Simulation summary

formula; symmetry; case; functional; remark; mean atomic volume [A^3/atom]; experiment
HfTiW2Mo2; Imm2; +2% biaxial strain in the (001) plane; PBEsol; -; 17; -
Al2GaIn3N6; P3m1; -; PET-OMAD-S (machine-learned potential); -; 13; -
W3MoSe4Te4; Pmm2; -1% uniaxial strain along [001]; PET-OMat-S+D3(BJ) (machine-learned potential); -; 22; -
MgTaNbO6; P42nm; +2.25% biaxial strain in the (001) plane; MACE-MPA-0+D3(BJ) (machine-learned potential); -; 12; -
SiGe; C2/m; -0.75% biaxial strain in the (100) plane; GFN1-xTB (tight binding); -; 23; -
FePd; P63/mmc; -; SevenNet-l3i5 (machine-learned potential); -; 14; -
ZnCs3Cl5; I4/mcm; uniaxially strained by +1% along [100]; PBEsol; -; 33; unstrained ZnCs3Cl5 (I4/mcm): volume 34.39 Å³/atom (292 K, diffraction)
Bi2RuVO6; P4/mmm; at 12 GPa; r²SCAN; doubtful; 11; -
Ni2LuO4; C2/m; -; PBE+U; -; 12; -
CSi3; P3m1; (0001) in-plane biaxial strain of -0.5%; SevenNet-0 (machine-learned potential); -; 14; -
In6As5N; P31m; (0001) in-plane biaxial strain of +1.2%; PET-OMat-S+D3(BJ) (machine-learned potential); -; 26; -
Cd3SSe2; P-3m1; pressurized to 3 GPa; MACE-MPA-0 (machine-learned potential); -; 22; -